DFT results

PBEsol predicts that CaIr₃Ti₂ (space group P4/mmm) has an atomic volume of 16.2 Å³/atom.
r2SCAN gives Cu₂GeSc₂Sn (space group P3m1) an atomic volume of 17.7 Å³/atom.
HSE06 predicts that CdHf₂Mg₂O₈Zn (space group Imm2) (on the lattice of Mg2ZnCdPt2O8) has a calculated E_gap of 4.95 eV.
AM05 gives B₄Nb (space group Immm) a density of states within about 0.2 eV of the Fermi energy of 0.280 states/eV per atom.
r2SCAN gives SrMg3Ge2 (space group Pn-3m) (remark: doubtful) a hole effective mass mh* harmonically averaged over directions of 0.632 m0.
MACE-MPA-0+D3(BJ) (machine-learned potential) gives Sr2Au2MgO2Se2 (space group I4/mmm) a formation energy of -1.71 eV atom⁻¹.
GFN1-xTB (tight binding) predicts that AlAsGa₂P₂ (space group I4̄m2) has a bulk modulus B0 of 65 GPa.
PBEsol predicts that Cs2HgIBr3 (space group Immm) has a calculated lowest direct bandgap of 1.734 eV.
When unstrained MgCO3 (R-3c) is measured, the volume is 9.31 Å³/atom (297 K, diffraction). PBEsol predicts that MgCO3 (space group P321) (-2% uniaxial strain along [0001]) has an atomic volume of 9.3 Å³/atom.
r2SCAN+SOC gives BiSSc₂ (space group C2/m) a density of states within about 0.4 eV of the Fermi energy of 0.517 states/eV per atom.
SCAN predicts that Al₂Cu₂NbPd₂Ti (space group P4̄m2) has a density of states within about 0.2 eV of the Fermi energy of 0.287 states/eV per atom.
HSE12 gives GeO₅Sc₂ (space group Cmc2₁) a calculated E_gap of 5.89 eV.
Experimentally, CuGaS0.5Se1.5 (alloy, I-42d) at ambient pressure has an optical gap of 1.67 eV (absorption). PBEsol predicts that Cu₂Ga₂SSe₃ (space group C2) (at 4 GPa) has a calculated E_gap of 0.51 eV.
r2SCAN gives Au₃Se₂TaTe₂ (space group Cmm2) (remark: without LO-TO splitting) a highest Γ-point phonon frequency of 246 cm-1.
r2SCAN gives MoTa₇ (space group Cmmm) (-2.4% biaxial strain in the (010) plane, other dimensions held) a lowest optical phonon frequency at Γ (imaginary shown as negative) of 102.2 cm-1.
PBEsol predicts that Pt₇Ru (space group Fm3̄m) has a lowest optical phonon frequency at Γ (imaginary shown as negative) of 87.23 cm-1, an electron-phonon coupling constant λ of 0.491 and an electronic mean free path at T = 300 K of 3.224 nm.
r2SCAN predicts that HfO₄Sn₂ (space group P4₂/mbc) has a static dielectric constant ε0 of 15.8.
PBEsol gives LaScSi₂ (space group Amm2) an atomic volume of 21.6 Å³/atom.
In the lab, N2SZr2 (P63/mmc) shows an optical gap of 2.9 eV (film, nanostructure, 99 nm, ellipsometry). HSE06 gives alpha-N₂SZr₂ (-1.6% uniaxial strain along [0001]) a calculated E_gap of 1.49 eV.
r2SCAN predicts that At₂AuLi (space group P3m1) has an atomic volume of 36.7 Å³/atom.
HSE06 predicts that AgO₆P₃ (space group P2/m) (remark: without LO-TO splitting) has a highest Γ-point phonon frequency of 926 cm-1.
r2SCAN gives wurtzite MgTe (space group P63mc) (+3% shear strain between [11-20] and [1-100]) a lowest optical phonon frequency at Γ (imaginary shown as negative) of 40.95 cm-1, an average high-frequency dielectric constant of 4.953 and a direction-averaged n(0) of 2.226.
MACE-MPA-0 (machine-learned potential) gives Be₂GeP₄Ti (space group I4̄) an atomic volume of 18.6 Å³/atom.
r2SCAN gives Mo₂Nb₄V₃ (space group P3̄m1) an atomic volume of 15.9 Å³/atom.
PBEsol predicts that KSrI3 (space group Cmcm) (at 4 GPa) has a lowest optical phonon frequency at Γ (imaginary shown as negative) of 20.35 cm-1, an average high-frequency dielectric constant of 4.020 and a direction-averaged n(0) of 2.005.
PBEsol on HSE06 bands+SOC predicts that SrBaTi2N4 (space group P4mm) has a spherically averaged electron mobility μn (300 K) of 133.9 cm² V⁻¹ s⁻¹, a basal-plane component of the electron mobility tensor at 300 K of 200.9 cm² V⁻¹ s⁻¹ and a c-axis electron mobility at 300 K of 0.033 cm² V⁻¹ s⁻¹.
TASK predicts that FInLi₂O₂ (space group P3̄m1) has a conduction-band effective mass of 0.59 m0.
r2SCAN predicts that CdHg2S2Se (space group C2) has a hole effective mass mh* harmonically averaged over directions of 0.833 m0.
GW (G0W0@PBE) predicts that CSc₃Si (space group Pm3̄m) has a calculated E_gap of 0.00 eV.
rev-vdW-DF2 predicts that Al₅Ti₂W (space group Pmm2) has a formation energy of -0.27 eV atom⁻¹.
PET-MAD-S 1.6+D3(BJ) (machine-learned potential) predicts that CsF₆GaSn (space group P1) (-3.6% uniaxial strain along [001]) has a ΔE vs. the undeformed cell of 1.000 meV atom⁻¹ and an applied uniaxial stress (σ > 0 for tension) of -0.512 GPa.
HSE06 gives BaMgOS (space group P6₃mc) a bulk modulus B0 of 56 GPa.